Calculated properties

Formula	Space group	Case	Method	Remark	Result	experiment
AuAgO8Br2	R3m, no. 160	at a pressure of 1.5 GPa	PBE+D3(BJ)	doubtful: the gap is so narrow that the bands may be inverted	m_h* (harmonic average over directions) 0.309 m0	-
Fe5Mo3	Im-3m	-	PBE	-	volume per atom 13 A^3/atom	-
monoclinic KO3Cl	-	-	PBEsol+D3(BJ)	doubtful: it includes the strain energy of another functional's geometry	formation enthalpy -0.9 eV per atom	formation enthalpy -397.7 kJ/mol (298.15 K, National Bureau of Standards evaluation of thermochemical measurements)
InAl2P2As	Imm2	-	PBEsol	-	modulus of rigidity (Hill average) 37.87 GPa; Young's modulus E in the Hill approximation 97.31 GPa	-
cubic perovskite CsCdF3	-	(111)-plane biaxial strain: +3%, cell clamped out of plane	HSE06@PBE	-	computed E_g^dir 5.923 eV	-
Al2B2N3As	Pmm2, no. 25	-	rev-vdW-DF2	-	theoretical density 3.096 g/cm^3; mean distance to the closest neighbouring atom 1.618 Å; a-axis length 3.077 Å; cell length b 6.191 Å; lattice constant c 5.422 Å; average distance from the As site to its 2 nearest neighbors 1.868 Å	-
PtSi	P63mc, no. 186	-	PET-MAD-S 1.6 (machine-learned potential)	doubtful: it relaxed to a cell whose proportions differ from the given one's by over 8%	volume per atom 20 A^3/atom	PtSi (Pnma): volume 14.79 Å³/atom (diffraction)
ordered Ga0.75Al0.25P0.25As0.75	R3m, no. 160	+1% (0001) biaxial strain	PBEsol	-	a-axis length 4.006 Å; lattice constant c 38.70 Å; theoretical density 4.555 g/cm^3; mean distance to the closest neighbouring atom 2.425 Å; shortest center-to-vertex distance in the Ga coordination polyhedron 2.357 Å; first-shell Ga bond distance (max.) 2.456 Å	-
ordered W0.5Mo0.5NCl	P-6m2, no. 187	at a pressure of 5 GPa	LDA	-	volume per atom 13 A^3/atom	-
PtVGeSi	Pm, no. 6	+1.5% (001) biaxial strain	PBEsol	-	DOS near E_F (about ±0.2 eV) 0.643 states/eV per atom; strain energy E_s 4.798 meV/atom; mean in-plane stress (negative in compression) 3.508 GPa	-
Mg2Cu3Ag	R-3m, no. 166	-	PBE	-	DOS near E_F (about ±0.2 eV) 0.408 states/eV per atom	-
Pb4MgSnTe6	P-3m1	-	PBE	-	bulk modulus K 40 GPa	-
Ag5Pb2O6	P-31m	-	PBEsol	-	DOS near E_F (about ±0.4 eV) 0.110 states/eV per atom	-
InScO3	P63/mmc, no. 194	in the InGaO3 lattice	PBEsol	-	average electron effective mass 0.32 m0	-
HfSiC2	R3m, no. 160	-	RPBE	doubtful	average electron effective mass 0.60 m0	-
Hg3S2Se	P31m	-	PET-OMat-S (machine-learned potential)	without LO-TO splitting	ω_max(Γ) 248 cm⁻¹	-